Compound & Space group & System & lab value & Method & Remark & Result \\
\hline
rhombohedral SrZn3 & R-3m & - & - & DFT (PBEsol) & - & B_0 47 GPa \\
tetragonal ZrZnPb2 & P4/mmm & pressurized to 1.5 GPa & - & hybrid DFT (HSE06) & - & density of states within about 0.2 eV of the Fermi energy 0.504 states/eV per atom \\
orthorhombic LaAgInGa2 & Imm2 & - & - & MS0 & - & density of states within about 0.2 eV of the Fermi energy 0.280 states/eV per atom \\
rhombohedral LaGaSe2 & R-3m & - & - & hybrid DFT (HSE06) & - & volumetric mass density 5.119 g/cm^3; ⟨d_NN⟩ 3.057 angstrom; a-axis length 4.355 angstrom; length of lattice vector c 21.72 angstrom; ⟨d_NN⟩ (La site, 6-fold coordination) 3.014 angstrom \\
orthorhombic Zr2MnTi3Nb3Au3 & Cmm2 & - & - & DFT (r2SCAN) & - & E_f -0.2 eV per atom \\
rhombohedral NaLuBi2O6 & R3 & - & - & DFT (r2SCAN) & - & lowest q = 0 optical phonon frequency ν_opt (minus sign if imaginary) 106.6 cm⁻¹ \\
tetragonal La2SiO5 & I4_1/amd & - & - & mBEEF & - & cell volume per atom 17 Å³ per atom \\
rhombohedral ScY2P & R-3m & - & - & DFT (PBEsol) & without LO-TO splitting & highest phonon wavenumber at q = 0 (without LO–TO splitting) 312 cm⁻¹ \\
trigonal In2AlP2N & P3m1 & - & - & PET-MAD-S 1.6 (machine-learned potential) & without LO-TO splitting & highest phonon wavenumber at q = 0 (without LO–TO splitting) 541 cm⁻¹ \\
cubic ordered Sc0.75Al0.25N & Pm-3m & (001) plane strained biaxially by +4.5% & - & rSCAN & - & strain energy E_s 51.81 meV per atom; average in-plane stress (tensile positive) 15.87 GPa \\
L12 MnNi3 & - & uniaxial strain ε = -1% along [110] & unstrained MnNi3 (Pm-3m): volume 11.60 Å³/atom (diffraction) & DFT (r2SCAN) & - & cell volume per atom 11 Å³ per atom \\
monoclinic HfPbGe2O8 & P2/m & same cell size and shape as HfSnGe2O8 & - & mBJ & - & calculated bandgap 2.3 eV \\
CuPdNi2 & P2/m & - & - & EAM (force field) & - & cell volume per atom 12 Å³ per atom \\
cubic ZrAgCu4 & F-43m & - & - & hybrid DFT (HSE06) & - & E_f -0.1 eV per atom \\
tetragonal LaAg2GaS4 & I-4 & - & - & HSE12s & - & lowest q = 0 optical phonon frequency ν_opt (minus sign if imaginary) 35.49 cm⁻¹ \\
monoclinic Zn3PI3 & Pm & uniaxial strain ε = -1.2% along [100] & - & TASK & - & calculated minimum direct band gap 3.443 eV \\